{"formula": "zirconium titanium oxide ZrTi3O8", "sg": "No. 115", "case": "-3.6% (110) biaxial strain", "xc": "rigid-ion Morse (force field)", "V/N [Å³/atom]": 11.7}
{"formula": "lithium tantalum niobium oxide Li2TaNbO6", "sg": "No. 148", "xc": "r2SCAN", "harmonic mean of the directional hole effective masses [m_e]": 1.863}
{"formula": "tungsten molybdenum selenide WMoSe4", "sg": "No. 59", "case": "+1% axial strain in the [010] direction", "xc": "MACE-MPA-0+D3(BJ) (machine-learned potential)", "V/N [Å³/atom]": 20.8}
{"formula": "intermetallic Mn2Ni3Zn", "sg": "No. 123", "xc": "vdW-DF2", "remark": "doubtful: it includes the strain energy of another functional's geometry", "formation energy per atom [eV/atom]": -0.15}
{"formula": "gold copper iodide AuCu2I3", "sg": "No. 156", "xc": "PBE+D4", "harmonic mean of the directional hole effective masses [m_e]": 0.323}
{"formula": "lead chloride PbCl2", "sg": "No. 136", "case": "constrained to the CaCl2 lattice", "xc": "GLLB-SC", "harmonic mean of the directional hole effective masses [m_e]": 0.923}
{"formula": "lead bismuth telluride PbBi2Te4", "sg": "No. 119", "case": "under an applied pressure of 6 GPa", "xc": "PET-OMAD-S+D3(BJ) (machine-learned potential)", "V/N [Å³/atom]": 29.9}
{"formula": "rock-salt LiCl", "xc": "SCAN", "bulk modulus K [GPa]": 37, "lab value": "bulk modulus 29.7 GPa (ultrasonic)"}
{"formula": "intermetallic Pd3In2CuSn2", "sg": "No. 25", "xc": "MACE-MPA-0 (machine-learned potential)", "remark": "doubtful: it relaxed to a cell whose proportions differ from the given one's by over 8%", "V/N [Å³/atom]": 19.9}
{"formula": "ZnTe", "sg": "P6422", "xc": "PBE", "V/N [Å³/atom]": 26.6, "lab value": "ZnTe (F-43m): volume 28.22 Å³/atom (diffraction)"}
{"formula": "hafnium zirconium molybdenum nitride HfZrMo2N4", "sg": "No. 25", "xc": "SevenNet-0 (machine-learned potential)", "V/N [Å³/atom]": 11.1}
{"formula": "Cd5SSe4", "sg": "R3m", "xc": "LDA", "lowest zone-center optical phonon frequency (negative if imaginary) [cm^-1]": 24.74}
{"formula": "Sn3GeO8", "sg": "No. 12", "case": "+3% (010) biaxial strain", "xc": "PBEsol", "first-shell Sn bond distance (max.) [Å]": 2.149, "out-of-plane strain ε⊥ for the (010) orientation [%]": -1.819}
{"formula": "HfZrTi2O8", "sg": "C2/m", "case": "-0.75% uniaxial strain along [001]", "xc": "PBE", "first-shell Hf bond distance (max.) [Å]": 2.108, "⟨ε⊥⟩ [%]": 0.274}
{"formula": "Al2PAs", "sg": "No. 160", "xc": "GW (G0W0 from PBE)", "calculated band gap Eg [eV]": 2.05}
{"formula": "tungsten nitride WN2", "sg": "No. 194", "case": "+2.4% axial strain in the [0001] direction", "xc": "PBEsol", "static dielectric constant": 14.1}
{"formula": "TaMoN2", "sg": "Pmm2", "xc": "PBE", "DOS near EF (about ±0.2 eV) [states/eV per atom]": 0.397, "mean Fermi velocity ⟨vF⟩ [10⁵ m/s]": 4.355, "arithmetic mean of the Voigt and Reuss shear moduli [GPa]": 181.9, "Young's modulus (Voigt–Reuss–Hill average) [GPa]": 462.7, "unscreened plasma energy averaged over polarisation directions [eV]": 4.629, "ρ × λ (directional average) [10⁻¹⁶ Ω m²]": 11.41}
{"formula": "intermetallic Fe3Co4Pt", "sg": "No. 139", "xc": "LDA", "formation energy per atom [eV/atom]": 0.03}
{"formula": "intermetallic CaMg2Bi2", "sg": "No. 164", "xc": "HSE06@PBE", "calculated Eg^dir [eV]": 1.161}
{"formula": "Ni3TeO6", "sg": "R3", "case": "+2% biaxial strain in the (0001) plane", "xc": "PBE", "max. atomic spin moment ms [μB]": 1.587, "lab value": "Ni3TeO6 (R3): ordered moment 1.93 μB (for Ni, taken as equal on the three Ni sites, at 1.5 K, by neutron diffraction, on a powder)"}
{"formula": "TaPt2S4Se2", "sg": "P-3m1", "xc": "PBE+D3(BJ)", "theoretical density [g/cm³]": 8.280, "⟨dNN⟩ [Å]": 2.452, "unit cell dimension a [Å]": 3.551, "unit cell dimension c [Å]": 15.75, "average distance from the Pt site to its 6 nearest neighbors [Å]": 2.438}
{"formula": "Sc2Ge2Te5", "sg": "No. 156", "case": "P3m1-type order, 36% pairs of dissimilar atoms", "xc": "r2SCAN", "remark": "doubtful: it includes the strain energy of another functional's geometry", "formation energy per atom [eV/atom]": -0.76}
{"formula": "CuBiNF", "sg": "P3m1", "xc": "r2SCAN", "me* [m_e]": 0.76}
{"formula": "Nb2WMoSe8", "sg": "Imm2", "case": "+3% biaxial strain in the (010) plane, other dimensions held", "xc": "PBE+D3(BJ)", "⟨dNN⟩ [Å]": 2.584, "shortest W–neighbor distance in the first coordination shell [Å]": 2.562, "first-shell W bond distance (max.) [Å]": 2.570}